Calculations on N2NbTi (P-6m2, #187) (at p = 4 GPa) with DFT-PBEsol yield a lowest optical phonon at the zone centre (negative if imaginary) of 210.0 cm⁻¹. Calculations on α-F2Pb (Pnma, #62) (ε_biax = +2.4% in the (001) plane) with GLLB-SC yield a computed smallest direct gap of 7.220 eV. Experiment gives unstrained F2Pb (Fm-3m) a band gap of 5.84 eV (298 K, reflectance). With PET-OMAD-S (machine-learned potential), we obtain for AlSn (P-6m2, #187) (-4.5% [0001] uniaxial strain) an energy relative to the unstrained cell of 17.27 meV/atom and a uniaxial stress, positive in tension of -5.207 GPa. With PET-OMAD-S (machine-learned potential), we obtain for AsIn3NP (P3m1, #156) a lowest optical phonon at the zone centre (negative if imaginary) of 36.79 cm⁻¹. Calculations on MnO3Sb (R3m, #160) (ε_biax = -3% in the (0001) plane) with RPBE yield a net magnetic moment of 0.80 μB/atom. With MACE-MPA-0 (machine-learned potential), we obtain for Bi4GeSnTe8 (C2/m, #12) (ε_biax = -1.5% in the (001) plane) a volume of 32.5 Å³/atom. With CHGNet 0.3.0 (machine-learned potential), we obtain for BaO6SrTi2 (Fm-3m, #225) (ε_biax = -2.4% in the (110) plane) an energy relative to the unstrained cell of 14.70 meV/atom and a mean in-plane stress, positive in tension of -8.006 GPa. With DFT-PBE, we obtain for LuN2Sc (P4/mmm, #123) a formation energy of -1.90 eV/atom.